First-principles data

With DFT-r2SCAN, we obtain for Na2Sm3Hg2Tl2 in I4/mmm a volume of 28 Å³/atom. With rev-vdW-DF2, we obtain for rhombohedral SnSb₂Br₂ in R-3m a density of 5.04 g/cm³ and an energy above competing phases of 66 meV/atom. Calculations on polar orthorhombic ZrO₂ with DFT-HSE06 yield a calculated least direct gap of 5.63 eV. Experiment gives ZrO2 (monoclinic, P21/c) a smallest direct gap of 5.3 eV (electron energy loss spectroscopy). Calculations on (NO2)BF4 in Cm with optB86b-vdW yield a calculated least direct gap of 3.04 eV. With DFT-r2SCAN, we obtain for tetragonal Li₄BN₅ in P4/mmm a formation energy of -0.6 eV/atom. With DFT-r2SCAN, we obtain for cubic OsSc₂Li in Fm-3m a volume of 17 Å³/atom. Calculations on hexagonal GeSi in P6₃mc (temperature: 300, doping: 20) with DFT-r2SCAN yield a conductivity mass with 10²⁰ electrons per cm³ at 300 K of 0.30 mₑ, a complexity factor with 10²⁰ electrons per cm³ at 300 K of 12.6, a peak power factor with electrons at 300 K for 10 fs along the best axis of 36.0 μW/(cm K²), a conductivity mass with 10²⁰ holes per cm³ at 300 K of 0.46 mₑ, a complexity factor with 10²⁰ holes per cm³ at 300 K of 1.6 and a peak power factor with holes at 300 K for 10 fs along the best axis of 4.7 μW/(cm K²). Calculations on monoclinic Pb₅SnC₆O₁₈ in Cm with DFT-r2SCAN yield a net magnetic moment of 0.0 μB/atom. With DFT-r2SCAN, we obtain for tetragonal MgF₂ in I4/m (remark: without LO-TO splitting) a highest zone-center phonon frequency of 568 cm-1. Measurements on MgF2 (rutile, P42/mnm) find a highest zone-centre phonon of 511.2 cm⁻¹ (single crystal, 300 K, Raman spectroscopy). With r²SCAN+rVV10, we obtain for orthorhombic AgRb₂P in Cmcm a calculated least direct gap of 1.38 eV. Calculations on monoclinic Be₂MgCl₆ in C2/m with DFT-HSE06 yield a calculated band gap of 6.4 eV. Calculations on trigonal W₂ScCsO₈ in P-3m1 with DFT-HSE06 yield a calculated least direct gap of 5.84 eV. With DFT-PBEsol, we obtain for PdPtTe2 in R3m a resistivity at 300 K of a square wire 8 nm wide of 23.9 μΩ cm. With DFT-r2SCAN, we obtain for Hg2Pb in Cmmm a density of 12.57 g/cm³, a cohesive energy of 1.20 eV/atom and a states at Fermi level of 0.443 per eV per atom. Calculations on tetragonal Tl₂KF₃ in I4/mmm with r²SCAN+rVV10 yield a density of 6.94 g/cm³, an energy above competing phases of 41 meV/atom and a cohesive energy of 3.59 eV/atom. Calculations on cubic CdNa₇ in Fm-3m with anisotropic Eliashberg theory in PBEsol yield a superconducting temperature by anisotropic Eliashberg theory of 0.3 K.